Q: What does PBE0@PBE give for HfZrO4 in P21/m?
A: The calculated E_g^dir is 7.066 eV.

Task: estimate the HSE06@PBE result for ordered W0.5Mo0.5O3 in P4/n.
Answer: calculated E_g^dir 2.157 eV

Q: What does GW (G0W0@PBE) give for InAl2PAs2 in Cm?
A: The calculated E_g^dir is 1.905 eV.

In the lab, GaS (P63/mmc) shows a smallest direct gap of 3.05 eV (hexagonal).
Task: estimate the PBE+D3(BJ) result for β-GaS in P63/mmc.
Answer: calculated E_g^dir 1.589 eV

Experimentally, PtCs2I6 (Fm-3m) has an optical gap of 1.3 eV (powder, UV-vis-NIR with integrating sphere).
Q: What does DFT (LDA) give for vacancy-ordered double perovskite PtCs2I6?
A: The calculated E_g^dir is 0.475 eV.

Task: estimate the DFT-r2SCAN result for a free-standing 2D crystal of PtSTe.
Answer: calculated E_g^dir 0.775 eV

Q: What does LDA (VWN) give for α-BeBr2 (-3.6% uniaxial strain along [001], other dimensions held)?
A: The calculated E_g^dir is 5.190 eV.

Experimentally, SnPbO3 (Fd-3m) has a band gap of 2.8 eV (powder, UV-vis diffuse reflectance).
Q: What does GW (G0W0@LDA) give for cubic perovskite SnPbO3?
A: The calculated E_g^dir is 3.513 eV.

Task: estimate the DFT (LDA) result for CdBaAsF in P4/nmm.
Answer: calculated E_g^dir 0.806 eV

Task: estimate the DFT-PBE result for ZnCdMg2Se4 in C2/m.
Answer: calculated E_g^dir 0.519 eV

Q: What does LAK give for W2SrBaO8 in I-4 (+2.25% biaxial strain in the (001) plane)?
A: The calculated E_g^dir is 4.941 eV.

Experiment gives unstrained Ta2O5 (Amm2) a band gap of 4.0 eV (powder, diffuse reflectance).
Task: estimate the RPBE result for Ta2O5 in Pmmn (-2.25% uniaxial strain along [010], other dimensions held).
Answer: calculated E_g^dir 3.110 eV

Experiment gives unstrained BaTiO3 (Pm-3m) a band gap of 3.41 eV (thermal gap from high-temperature equilibrium conductivity (above 600 C), conductivity minimum vs PO2).
Task: estimate the GW (G0W0@PBE) result for BaTiO3 in Pm-3m (on the lattice of SrTiO3).
Answer: calculated E_g^dir 3.234 eV

Task: estimate the HSE06@PBE result for AuSbW2O8 in P2.
Answer: calculated E_g^dir 2.620 eV

Q: What does DFT (LDA) give for Hf2SnSiO8 in P2?
A: The calculated E_g^dir is 3.587 eV.

In experiments on MgO (Fm-3m), the band gap is 7.7 eV (direct, optical).
Q: What does GW (G0W0@PBE) give for wurtzite MgO in P63mc?
A: The calculated E_g^dir is 5.671 eV.